compound  symmetry  case  functional  remark  theoretical smallest direct gap [eV]  lab value
Ag2Ta8O21  C2/m  -  HSE06@PBE  -  4.276  -
pyrite-type MgTe2  -  (111)-plane biaxial strain: +1.5%  HSE06@PBE  -  1.759  -
ZB GaAs  -  -  B3LYP  -  1.462  band gap 1.43 eV (bulk)
Cu2InAlO4  C2/m  -0.5% biaxial strain in the (001) plane  HSE06  -  2.682  -
CaCdF4  R-3m  -  PBE  -  4.581  -
In2GaP3  I-4m2  constrained to the In2GaAs3 lattice  PBEsol+D3  -  0.300  -
BeZnSe2  P3m1  +1.5% [0001]/[11-20] shear strain  r²SCAN  -  2.886  -
HfSiC2  P3m1  +2.25% [1-100]/[0001] shear strain  GW (G₀W₀@PBE)  -  1.600  -
GeGaSbTe4  -  sheet  PBE+rVV10L  doubtful: the gap is so narrow that the bands may be crossed or inverted  0.464  -
AgP2SbSe6  C2  -  r2SCAN+D3(BJ)  -  1.392  -
Sn8S3Se3Te2  Pm  -3% [100] uniaxial strain  PBE  -  0.428  -
Ga2AlN3  P3m1  P3m1 order with 17% unlike pairs  HSE03  -  3.644  Ga2AlN3 (alloy, P63mc): band gap 4.09 eV (film, photoluminescence peak)
Sb2Se2Te  R-3m  -  LDA (VWN)  doubtful: the gap is so narrow that the bands may be crossed or inverted  0.064  -
Lu2InGaO6  P-6m2  -  HSE06@PBE  -  3.981  -
TiSiO4  P2  (001)-plane biaxial strain: -1%  HSE06  -  5.819  -
Cs2FBr  R-3m  on the lattice of Cs2FCl  HSE06@PBE  -  5.694  -
beta-tridymite SiO2  P63/mmc  +1.6% biaxial strain in the (10-10) plane  PBE  -  5.136  unstrained SiO2 (P42/mnm): optical gap 8.75 eV (single crystal, 290 K, optical absorption threshold)
SnO2  I-42d  -  PBE  -  2.358  SnO2 (P42/mnm): band gap 3.5 eV (n-type electrode)
MgInAlO4  Imma  -  HSE06@PBE  -  4.278  -
Ga2AlAs3  Imm2  +0.8% [010] uniaxial strain  HSE06@PBE  -  1.561  -
Al4PSb3  Amm2  on the lattice of Ga4PSb3  HSE06  -  0.988  -
LaAs3O8  Cm  -  LDA  -  2.457  -
HfZrO4  P4/mmm  -  PBE0  -  5.771  -
ScCu2AlO4  C2/m  -  LDA  -  2.094  -
K4SnS4  P-43m  -  GW (G₀W₀@PBE)  -  3.498  -
BaCaF2Cl2  P4mm  +0.8% uniaxial strain along [001]  HSE06@PBE  -  6.485  -
HfZrCl8  P2  +0.5% biaxial strain in the (001) plane  PBE0@PBE  -  6.014  -
ZrHfS4  P-6m2  -  r2SCAN+rVV10  doubtful: the gap is so narrow that the bands may be crossed or inverted  1.033  -
W2S3Se  P2_1/m  -  HSE06@PBE  -  1.949  -
Zn2SeTe  P3m1  -  LDA  -  0.434  ZnSe0.5Te0.5 (alloy, F-43m): band gap 2.12 eV
Ge4SSe2Te  Pm  (001)-plane biaxial strain: +0.5%  PBE  -  0.709  -
In3GaSe2S2  P3m1  -  GW (G₀W₀@PBE)  -  1.083  -